Within Stillinger-Weber (force field), 10H-ZnS (-1% uniaxial strain parallel to [11-20]) is found to have a mean atomic volume of 20 Å^3/atom. As measured, unstrained ZnS (10-layer polytype, P63mc) has a volume of 19.76 Å³/atom (diffraction).
Within MACE-MPA-0 (machine-learned potential), Hf3Ni2Si3 (Cmcm, no. 63) (biaxially strained by +1% in the (001) plane) is found to have a mean atomic volume of 15 Å^3/atom. Experimentally, unstrained Hf3Ni2Si3 (Cmcm) has a volume of 15.35 Å³/atom (diffraction).
NbO2F (Amm2, no. 38) was studied in DFT-PBEsol, where its mean atomic volume equals 15 Å^3/atom.
Ca2TiTaO6 (I4/m, no. 87) was studied in DFT-PBE, where its mean atomic volume equals 12 Å^3/atom.
Ga6Te2Se3S (Cm, no. 8) was studied in PBE+D3(BJ), where its mean atomic volume equals 26 Å^3/atom.
Within PET-OMat-S (machine-learned potential), WMo (P2_1/m, no. 11) is found to have a mean atomic volume of 16 Å^3/atom.
SnS (R3m) was studied in DFT (LDA), where its mean atomic volume equals 23 Å^3/atom. When SnS (Pnma) is measured, the volume is 24.54 Å³/atom (diffraction).
LaLuAl2O6 (I-42m) (at 1.5 GPa) was studied in MACE-MPA-0 (machine-learned potential), where its mean atomic volume equals 11 Å^3/atom.
Ge5Si3 (P3m1, no. 156) (+1.6% uniaxial strain parallel to [1-100]) was studied in GFN1-xTB (tight binding), where its mean atomic volume equals 24 Å^3/atom.
MnFePtCo9 (P3m1, no. 156) was studied in MACE-MPA-0 (machine-learned potential), where its mean atomic volume equals 12 Å^3/atom.
geikielite (MgTiO3) (R-3) (at 6 GPa) was studied in DFT-PBEsol, where its mean atomic volume equals 10 Å^3/atom. As measured, MgTiO3 (R-3) at ambient pressure has a volume of 10.25 Å³/atom (diffraction).
Cd2Zn2SeTe3 (R3m, no. 160) was studied in Stillinger-Weber (force field), where its mean atomic volume equals 30 Å^3/atom.
Fe2Pt3PdNi2 (Pmm2) (-1.6% uniaxial strain along [001]) was studied in DFT-PBEsol, where its mean atomic volume equals 13 Å^3/atom.
Within MACE-MPA-0 (machine-learned potential), SrAl2ZrO6 (R32) (at 16 GPa) is found to have a mean atomic volume of 10 Å^3/atom.
Within PET-OMat-S (machine-learned potential), K2NiO2 (I4/mmm, no. 139) (biaxially strained by -1% in the (001) plane) is found to have a mean atomic volume of 20 Å^3/atom. Experiment gives unstrained K2NiO2 (I4/mmm) a volume of 20.06 Å³/atom (diffraction).
W2SSe3 (Pmn21) (-2.25% biaxial strain in the (001) plane) was studied in MACE-MPA-0+D3(BJ) (machine-learned potential), where its mean atomic volume equals 19 Å^3/atom.
AlBN2 (Cm) was studied in rev-vdW-DF2, where its mean atomic volume equals 10 Å^3/atom.
ZnGeCSe (I2_12_12_1, no. 24) was studied in DFT-PBEsol, where its mean atomic volume equals 17 Å^3/atom.
orthorhombic CdSnO3 was studied in DFT-PBE, where its mean atomic volume equals 13 Å^3/atom.
Within SevenNet-l3i5 (machine-learned potential), Cu3Co (Cmmm, no. 65) is found to have a mean atomic volume of 12 Å^3/atom.
AuIn2 (R3m, no. 160) (+1.5% uniaxial strain parallel to [0001]) was studied in PET-OMAD-S (machine-learned potential), where its mean atomic volume equals 23 Å^3/atom. In experiments on unstrained AuIn2 (Fm-3m), the volume is 22.91 Å³/atom (diffraction).
Sc2In2YN5 (R3m, no. 160) was studied in DFT-PBEsol, where its mean atomic volume equals 12 Å^3/atom.
Within SCAN, Cs2FBr (P4/mmm, no. 123) is found to have a mean atomic volume of 32 Å^3/atom.
CuGa5Se8 (P-42m) (-1.2% uniaxial strain along [110]) was studied in DFT (LDA), where its mean atomic volume equals 23 Å^3/atom.
TlGeI3 (R3m, no. 160) (+1.6% uniaxial strain parallel to [0001]) was studied in CHGNet 0.3.0 (machine-learned potential), where its mean atomic volume equals 57 Å^3/atom.
Ti2GaAl (Pmmm, no. 47) (biaxially strained by +2% in the (001) plane) was studied in DFT-PBEsol, where its mean atomic volume equals 16 Å^3/atom.
Within PBE+D3(BJ), KNa2SbCl6 (P4/m) is found to have a mean atomic volume of 31 Å^3/atom.
Within SevenNet-0 (machine-learned potential), rock-salt HfC (biaxially strained by -0.5% in the (001) plane) is found to have a mean atomic volume of 12 Å^3/atom.
Within PET-OMat-S (machine-learned potential), Nb2CN (R-3m, no. 166) (biaxially strained by -1% in the (10-10) plane) is found to have a mean atomic volume of 11 Å^3/atom.
La2Au4AgPb (R-3m, no. 166) was studied in PET-MAD-S 1.6 (machine-learned potential), where its mean atomic volume equals 23 Å^3/atom.
Within DFT (LDA), K2LiScCl6 (Fm-3m, no. 225) is found to have a mean atomic volume of 23 Å^3/atom.
BaBi2Pb (P4/mmm, no. 123) was studied in WC, where its mean atomic volume equals 33 Å^3/atom.